DFT results

| crystal | symmetry | system | method | remark | result | experiment |
|---|---|---|---|---|---|---|
| K3Ca2SbO6 | #70 | +1.12% shear deformation between [001] and [010] | PBEsol | doubtful: the k-points may have missed a band edge, or a crossing of bands | harmonic mean of the directional hole effective masses 3.106 m_e | - |
| ZrTi2Si2Ge | #65 | P = 15 GPa | r²SCAN | - | DOS near E_F (about ±0.2 eV) 0.456 states/eV per atom | - |
| B11 TiCu | - | P = 3 GPa | EAM (force field) | - | lowest zone-centre optic mode frequency (negative when imaginary) 174.0 cm⁻¹ | - |
| WSeS | #164 | - | GFN1-xTB (tight binding) | - | mean atomic volume 17.9 Å^3/atom | - |
| VPd3 | #69 | - | PBE | - | mean atomic volume 14.7 Å^3/atom | VPd3 (I4/mmm): volume = 14.34 Å³/atom (diffraction) |
| TiSiO4 | #65 | - | r²SCAN | without LO-TO splitting | top zone-centre optical mode 874 cm⁻¹ | - |
| NiCoB2 | #11 | - | PBEsol | - | formation energy from the elements -0.38 eV/atom | - |
| HfTi3Si4 | #47 | ε_[010] = +2%, uniaxial | PBEsol | - | lattice constant a 3.654 Å; b-axis length 4.319 Å; c-axis lattice parameter 7.585 Å; mass density 6.027 g/cc; mean nearest-neighbor separation 2.614 Å; minimum first-shell distance around Si 2.582 Å | - |
| TiNbN2 | #123 | ε_[100] = +2%, uniaxial | PBE | - | DOS near E_F (about ±0.2 eV) 0.477 states/eV per atom; mean Fermi velocity ⟨v_F⟩ 7.613 10⁵ m/s; axial stress under uniaxial loading (tensile positive) 5.864 GPa | - |
| Ge3Si | P3m1 | -1.5% biaxial strain in the (0001) plane | GFN1-xTB (tight binding) | doubtful: the gap is so narrow that the bands may be crossed or inverted | computed E_gap 0.03 eV | - |
| SnMoSe4 | - | two-dimensional structure, ΔL/L_0 = +2.4% along the in-plane direction orthogonal to a shortest lattice vector, other dimensions clamped | PBE | - | WF 5.33 eV | - |
| Pb2Cr2Te5 | #164 | - | rVV10 | - | DOS near E_F (about ±0.2 eV) 0.297 states/eV per atom; spin polarisation of the electronic states near the Fermi level 62.60 %; largest local spin magnetic moment μ_spin 3.117 μ_B | - |
| SrCu2As2 | #164 | biaxial ε_∥ = -1.2%, (0001) plane | optB88-vdW | - | DOS near E_F (about ±0.2 eV) 0.609 states/eV per atom | - |
| cubic AlSb | - | - | GW (G0W0 from PBE) | - | computed E_gap 1.70 eV | band gap = 1.65 eV (zincblende) |
| PtNiSi | #38 | - | MACE-MPA-0 (machine-learned potential) | - | formation energy from the elements -0.58 eV/atom | - |
| α-quartz GeO2 | P3221 | - | r2SCAN0 | - | computed E_gap 6.50 eV | band gap = 6.6 eV (hexagonal, quartz type) |